Simulation summary

LAK run on T′-phase neodymium copper oxide (remark: in its own antiferromagnetic order; 4f moments left out) finished: net magnetization = 0.00 μB/atom
OFR2 run on V₂GeC MAX phase finished: aggregate shear modulus = 107 GPa, isotropic modulus of elasticity E = 272 GPa, Poisson's ratio (polycrystalline average) = 0.272, elastic modulus C11 = 300 GPa, elastic modulus C12 = 136 GPa, elastic modulus C13 = 152 GPa
optB86b-vdW run on B2 HfCo finished: mean atomic volume = 15.2 A^3/atom; vs experimental value: volume = 15.84 Å³/atom (diffraction)
r²SCANh run on CsCl-type rhodium aluminide finished: lattice parameter a = 2.968 Å; vs experimental value: a = 2.98 Å (CsCl type)
GGA-PBEsol run on magnesium ferrite (MgFe₂O₄) (space group Imma, no. 74) finished: aggregate shear modulus = 69.6 GPa, isotropic modulus of elasticity E = 183 GPa, Poisson's ratio (polycrystalline average) = 0.311; vs experimental value: MgFe2O4 (alloy, Fd-3m): shear modulus = 80.1 GPa (ultrasonics at 300 MPa)
optB88-vdW run on Cu2 O5 S2 Sc2 Sr3 (space group I4/mmm, no. 139) finished: lattice parameter a = 4.083 Å, lattice parameter c = 25.915 Å; vs experimental value: a = 4.076, c = 25.985 Å (diffraction)
revPBE run on Tl2TeBr6 (space group P4/mnc) (remark: it relaxed far from the starting structure) finished: formation energy = -0.64 eV per atom
optB88-vdW run on cadmium(II) telluride (CdTe) finished: mean atomic volume = 35.7 A^3/atom; vs experimental value: volume = 34.01 Å³/atom (diffraction)